Task: estimate the DFT (PBEsol) result for Ru3Rh (P-6m2).
Answer: D(E) averaged from about 0.2 eV below to about 0.2 eV above EF 0.815 states/eV per atom, average vF 5.544 10⁵ m/s, Hill shear modulus 186.1 GPa, Young's modulus (Voigt–Reuss–Hill average) 470.6 GPa, elastic stiffness constant C11 595.6 GPa and elastic stiffness constant C12 202.9 GPa

Q: What does DFT-LDA give for ZrNi2Si2 (#139)?
A: The D(E) averaged from about 0.2 eV below to about 0.2 eV above EF is 0.562 states/eV per atom.

Task: estimate the DFT (PBE) result for Ag2H (#164).
Answer: D(E) averaged from about 0.2 eV below to about 0.2 eV above EF 0.133 states/eV per atom

Task: estimate the r2SCAN meta-GGA result for Cu2MoRu (#123).
Answer: D(E) averaged from about 0.2 eV below to about 0.2 eV above EF 0.711 states/eV per atom, average vF 3.612 10⁵ m/s, Hill shear modulus 73.02 GPa, Young's modulus (Voigt–Reuss–Hill average) 197.8 GPa, elastic stiffness constant C11 325.8 GPa and elastic stiffness constant C12 211.5 GPa

Q: What does DFT (PBEsol) give for Ti (#225) ((111) in-plane biaxial strain of +1.6%)?
A: The D(E) averaged from about 0.2 eV below to about 0.2 eV above EF is 1.685 states/eV per atom, the average vF is 3.463 10⁵ m/s, the direction-averaged ωp is 5.880 eV, the intraband plasma frequency ωp (E ∥ ab) is 5.925 eV, the intraband plasma frequency ωp (E ∥ c) is 5.789 eV and the ⟨ρλ⟩ (orientational average) is 5.436 10⁻¹⁶ Ω m².
Experiment gives unstrained Ti (P63/mmc) a plasma energy of 2.52 eV (Drude fit by eye to infrared optical constants).

Q: What does DFT (PBEsol) give for hcp Y?
A: The D(E) averaged from about 0.2 eV below to about 0.2 eV above EF is 1.940 states/eV per atom, the average vF is 2.805 10⁵ m/s, the direction-averaged ωp is 4.141 eV, the intraband plasma frequency ωp (E ∥ ab) is 3.487 eV, the intraband plasma frequency ωp (E ∥ c) is 5.207 eV and the ⟨ρλ⟩ (orientational average) is 10.03 10⁻¹⁶ Ω m².

Q: What does PW91 give for Ti2InC (#194)?
A: The D(E) averaged from about 0.2 eV below to about 0.2 eV above EF is 0.321 states/eV per atom.

Task: estimate the DFT-LDA result for MoCoCu2 (#99) (fixed TiCoCu2 cell).
Answer: D(E) averaged from about 0.2 eV below to about 0.2 eV above EF 1.125 states/eV per atom, average vF 1.709 10⁵ m/s and largest single-site spin moment (m_max) 0.000 μ_B

Task: estimate the rSCAN result for YAg2 (#139) (fixed ScAg2 cell).
Answer: D(E) averaged from about 0.2 eV below to about 0.2 eV above EF 0.344 states/eV per atom and average vF 6.472 10⁵ m/s

Q: What does DFT-LDA give for PbAlGeH (P3m1) (on the lattice of BaAlGeH)?
A: The D(E) averaged from about 0.2 eV below to about 0.2 eV above EF is 0.144 states/eV per atom and the average vF is 5.633 10⁵ m/s.

Q: What does DFT-LDA give for HfNbCSi (P4/mmm)?
A: The D(E) averaged from about 0.2 eV below to about 0.2 eV above EF is 0.418 states/eV per atom and the average vF is 5.064 10⁵ m/s.

Q: What does DFT-LDA give for MoP (#187)?
A: The D(E) averaged from about 0.2 eV below to about 0.2 eV above EF is 0.388 states/eV per atom and the average vF is 6.241 10⁵ m/s.

Task: estimate the r2SCAN meta-GGA result for MoRuRhAl (#99) (fixed NbRuRhAl cell).
Answer: D(E) averaged from about 0.2 eV below to about 0.2 eV above EF 0.773 states/eV per atom, average vF 3.647 10⁵ m/s, direction-averaged ωp 4.920 eV, intraband plasma frequency ωp (E ∥ ab) 5.356 eV, intraband plasma frequency ωp (E ∥ c) 3.906 eV and ⟨ρλ⟩ (orientational average) 9.106 10⁻¹⁶ Ω m²

Task: estimate the DFT (PBEsol) result for LaI (P63/mmc).
Answer: D(E) averaged from about 0.2 eV below to about 0.2 eV above EF 0.565 states/eV per atom, average vF 3.823 10⁵ m/s, direction-averaged ωp 2.984 eV, intraband plasma frequency ωp (E ∥ ab) 3.326 eV, intraband plasma frequency ωp (E ∥ c) 2.143 eV and ⟨ρλ⟩ (orientational average) 26.24 10⁻¹⁶ Ω m²

Q: What does r2SCAN meta-GGA give for B2 RuAl?
A: The D(E) averaged from about 0.2 eV below to about 0.2 eV above EF is 0.748 states/eV per atom, the average vF is 5.858 10⁵ m/s, the direction-averaged ωp is 7.980 eV and the ⟨ρλ⟩ (orientational average) is 5.625 10⁻¹⁶ Ω m².

Task: estimate the DFT (PBEsol) result for IrAl3 (P63/mmc) (-4.5% biaxial strain in the (0001) plane).
Answer: D(E) averaged from about 0.2 eV below to about 0.2 eV above EF 0.237 states/eV per atom, ΔE vs. the undeformed cell 94.96 meV/atom and half-trace of the in-plane stress tensor (compression negative) -24.34 GPa

Q: What does vdW-DF-cx give for gamma-TiAl (P4/mmm)?
A: The D(E) averaged from about 0.2 eV below to about 0.2 eV above EF is 0.908 states/eV per atom, the average vF is 3.665 10⁵ m/s, the direction-averaged ωp is 4.877 eV, the intraband plasma frequency ωp (E ∥ ab) is 5.055 eV, the intraband plasma frequency ωp (E ∥ c) is 4.500 eV and the ⟨ρλ⟩ (orientational average) is 8.768 10⁻¹⁶ Ω m².

Q: What does DFT (PBEsol) give for rock-salt NbC (Fm-3m)?
A: The D(E) averaged from about 0.2 eV below to about 0.2 eV above EF is 0.361 states/eV per atom, the average vF is 8.210 10⁵ m/s, the Hill shear modulus is 213.9 GPa, the Young's modulus (Voigt–Reuss–Hill average) is 525.5 GPa, the elastic stiffness constant C11 is 720.0 GPa and the elastic stiffness constant C12 is 123.5 GPa.
As measured, it has a shear modulus of 200 GPa (cubic, 293 K), a Young's modulus of 580 GPa, a C11 of 620 GPa (rock salt, single crystal) and a C12 of 200 GPa (rock salt, single crystal).

Task: estimate the optB86b-vdW result for CuAl (P3m1).
Answer: D(E) averaged from about 0.2 eV below to about 0.2 eV above EF 0.288 states/eV per atom and average vF 8.095 10⁵ m/s

Q: What does r2SCAN meta-GGA give for Ru2CuAl (#225)?
A: The D(E) averaged from about 0.2 eV below to about 0.2 eV above EF is 1.171 states/eV per atom, the average vF is 3.701 10⁵ m/s, the direction-averaged ωp is 6.709 eV and the ⟨ρλ⟩ (orientational average) is 5.273 10⁻¹⁶ Ω m².

Task: estimate the WC result for Ti2AlC MAX phase.
Answer: D(E) averaged from about 0.2 eV below to about 0.2 eV above EF 0.343 states/eV per atom

Q: What does revPBE give for MoCoAgCu (F-43m)?
A: The D(E) averaged from about 0.2 eV below to about 0.2 eV above EF is 1.016 states/eV per atom, the average vF is 2.008 10⁵ m/s, the spin polarization near the Fermi level is -61.56 % and the largest single-site spin moment (m_max) is 0.913 μ_B.

Q: What does DFT (PBE) give for D022 TaGa3?
A: The D(E) averaged from about 0.2 eV below to about 0.2 eV above EF is 0.189 states/eV per atom and the average vF is 3.757 10⁵ m/s.

Q: What does DFT-LDA give for theta-Al2Cu (at 6 GPa)?
A: The D(E) averaged from about 0.2 eV below to about 0.2 eV above EF is 0.317 states/eV per atom.

Task: estimate the DFT (PBE) result for rock-salt LaTe (#225) (at 3 GPa).
Answer: D(E) averaged from about 0.2 eV below to about 0.2 eV above EF 0.677 states/eV per atom, average vF 6.558 10⁵ m/s, direction-averaged ωp 5.013 eV and ⟨ρλ⟩ (orientational average) 13.58 10⁻¹⁶ Ω m²

Q: What does DFT (PBEsol) give for Zr2CN (#123)?
A: The D(E) averaged from about 0.2 eV below to about 0.2 eV above EF is 0.251 states/eV per atom, the average vF is 8.016 10⁵ m/s, the Hill shear modulus is 182.9 GPa, the Young's modulus (Voigt–Reuss–Hill average) is 442.5 GPa, the elastic stiffness constant C11 is 491.3 GPa and the elastic stiffness constant C12 is 161.9 GPa.

Q: What does DFT (PBEsol) give for LaCdGe (#186)?
A: The D(E) averaged from about 0.2 eV below to about 0.2 eV above EF is 0.815 states/eV per atom, the Hill shear modulus is 39.92 GPa, the Young's modulus (Voigt–Reuss–Hill average) is 100.1 GPa, the elastic stiffness constant C11 is 148.0 GPa, the elastic stiffness constant C12 is 47.01 GPa and the elastic stiffness constant C13 is 50.37 GPa.

Q: What does DFT (PBEsol) give for NbMo (Pm-3m)?
A: The D(E) averaged from about 0.2 eV below to about 0.2 eV above EF is 0.572 states/eV per atom, the average vF is 8.624 10⁵ m/s, the Hill shear modulus is 87.60 GPa, the Young's modulus (Voigt–Reuss–Hill average) is 233.7 GPa, the νH is 0.334 and the polycrystalline longitudinal elastic wave velocity vl is 6.032 km s⁻¹.

Q: What does DFT-LDA give for HfMoC (#160)?
A: The D(E) averaged from about 0.2 eV below to about 0.2 eV above EF is 0.635 states/eV per atom and the average vF is 3.395 10⁵ m/s.

Task: estimate the DFT (PBEsol) result for VRuSi (#216) (fixed VCoSi cell).
Answer: D(E) averaged from about 0.2 eV below to about 0.2 eV above EF 1.285 states/eV per atom and average vF 2.762 10⁵ m/s

Q: What does DFT (PBEsol) give for HfRuN (P3m1)?
A: The D(E) averaged from about 0.2 eV below to about 0.2 eV above EF is 0.673 states/eV per atom, the average vF is 3.722 10⁵ m/s, the Hill shear modulus is 67.26 GPa, the Young's modulus (Voigt–Reuss–Hill average) is 183.2 GPa, the elastic stiffness constant C11 is 318.4 GPa and the elastic stiffness constant C12 is 181.1 GPa.

Q: What does DFT (PBEsol) give for rock-salt HfN (Fm-3m) (+2.4% biaxial strain in the (110) plane)?
A: The D(E) averaged from about 0.2 eV below to about 0.2 eV above EF is 0.304 states/eV per atom, the average vF is 10.68 10⁵ m/s, the direction-averaged ωp is 8.992 eV, the ⟨ρλ⟩ (orientational average) is 6.852 10⁻¹⁶ Ω m², the ΔE vs. the undeformed cell is 21.21 meV/atom and the half-trace of the in-plane stress tensor (compression negative) is 11.77 GPa.
Experiment gives HfN (Fm-3m) a plasma energy of 8.01 eV (film, 295 K, Drude-Lorentz fit to published optical spectra).